{"compound": "Ti3Co3GeSi2", "space_group": "P-62m", "system": "+1.6% biaxial strain in the (0001) plane", "method": "DFT (PBE)", "density of states within about 0.2 eV of the Fermi level [states/eV per atom]": 0.865, "energy relative to the unstrained cell [meV/atom]": 5.050, "mean in-plane stress, positive in tension [GPa]": 3.992}
{"compound": "tetragonal lead titanate", "system": "-1.6% isotropic strain within the (001) plane", "method": "HSE03", "theoretical smallest direct gap [eV]": 3.699}
{"compound": "KTi2TaO6", "space_group": "P4mm", "method": "DFT (PBE)", "remark": "not the ground state", "theoretical band gap [eV]": 0.00}
{"compound": "AlGa3P4", "space_group": "P-43m", "method": "r2SCAN meta-GGA", "remark": "without LO-TO splitting", "highest zone-center phonon [cm-1]": 434}
{"compound": "YSc4AlN6", "space_group": "Cm", "method": "r2SCAN meta-GGA", "density [g/cm³]": 4.533, "mean distance to the nearest neighbour [Å]": 2.189, "lattice constant a [Å]": 10.08, "lattice constant b [Å]": 4.559, "lattice constant c [Å]": 6.379, "β of the conventional cell [°]": 108.3}
{"compound": "PbSi2", "space_group": "P3m1", "method": "DFT (PBE)", "volume [Å³/atom]": 26.9}
{"compound": "Au2PbPSb", "space_group": "Amm2", "system": "+1.2% uniaxial strain along [010]", "method": "DFT (PBEsol)", "volume [Å³/atom]": 25.4}
{"compound": "bismuth oxybromide (BiOBr)", "space_group": "Pnma", "method": "PET-OMat-S (machine-learned potential)", "volume [Å³/atom]": 23.2, "measured": "BiOBr (P4/nmm): volume 20.64 Å³/atom (diffraction)"}